DFT results

orthorhombic Zr2TiN3 in Immm; r2SCAN; formation enthalpy -1.89 eV per atom
Sr2Ge in Fm-3m; HSE06; calculated E_gap 0.77 eV
ZrNbSb in I4/mmm; r²SCAN, for the best-conducting or the mean polarisation (remark: above a zero of ε1 at 0.68 eV that is too damped to count); lowest plasmon energy ħω_p (highest-conductivity or averaged polarization) 18.19 eV
monoclinic Mn13Ge2 in C2/m; r2SCAN; cell volume per atom 14.7 Å^3/atom
orthorhombic Fe5Co6Ge in Immm; r2SCAN; minimum plasma frequency over all directions 4.58 eV; largest principal plasma frequency 5.49 eV; Drude plasma frequency for E ∥ a 5.21 eV; intraband plasma frequency for b-axis polarisation 5.49 eV; plasma frequency along the c axis 4.58 eV; √⟨v_F²⟩ 6.64 10⁵ m/s
hexagonal MnCu4In in P63mc; r2SCAN; largest atomic magnetic moment 4.20 μB; net magnetization 0.60 T; magnitude of the spin polarization at the Fermi level 33 %; energy advantage of parallel spin alignment over the best alternative arrangement 50 meV per magnetic atom; vs measured: ordered moment = 4.5 μB (for Mn, at 22 K, by neutron diffraction)
Ca5Bi3O in Fmmm; HSE06; cell volume per atom 28.7 Å^3/atom
KBaBi2O6 in I-42m; r2SCAN; net spin moment 0.00 μ_B/atom
KNd(CO3)2 in Pmn21; r²SCAN+rVV10; formation enthalpy -2.34 eV per atom
orthorhombic Hg2ZnS3 in Imm2, (130) surface plane; r²SCAN+rVV10; surface formation energy 0.47 J/m2
rhombohedral BiScS3 in R3c; Boltzmann equation in r²SCAN; coherence fraction κC/(κP + κC) at room temperature from r2SCAN BTE calculations 16.29 %; ratio of maximum to minimum directional lattice thermal conductivity at room temperature from the Boltzmann transport equation with the r2SCAN functional 1.23; r2SCAN BTE phonon thermal conductivity κph in the direction of poorest heat conduction at room temperature 2.09 W/m·K; r2SCAN BTE mode-averaged phonon linewidth normalized by frequency at room temperature 3.78 %; r2SCAN direction-averaged lattice thermal conductivity κL at room temperature 2.25 W/m·K
trigonal SnTe2 in P-3m1, (01-11) surface plane; r2SCAN; surface formation energy 0.20 J/m2